Computed values

Q: What does r²SCAN+D4 give for C2H2NI (Cm)?
A: The calculated band gap is 2.48 eV.

Q: What does HSE06 give for Cs₅ScO₂I₄ (P-1)?
A: The calculated band gap is 2.99 eV.

Q: What does DD-r²SCANH with spin-orbit coupling give for Sr₂HfGeO₆ (C2/m)?
A: The calculated band gap is 7.69 eV.

Experimentally, CuAl (C2/m) has a band gap of 0 eV (metallic, no gap).
Q: What does r²SCAN give for CuAl (P2₁3)?
A: The calculated band gap is 0.00 eV.

Experimentally, K2SnAs2S6 (P-3) has an optical gap of 1.89 eV (at an unstated temperature, by diffuse reflectance, on a powder).
Task: estimate the HSE06 result for K₂SnAs₂S₆ (P-3).
Answer: calculated band gap 1.93 eV

Q: What does HSEsol give for Rb₂AgPtBr₆ (I4/mmm)?
A: The calculated band gap is 0.00 eV.

Task: estimate the r²SCAN+D4 result for SbPO2F6 (P-1).
Answer: calculated band gap 5.65 eV

Task: estimate the r²SCAN result for K₃CoS₃ (C2/m).
Answer: calculated band gap 0.81 eV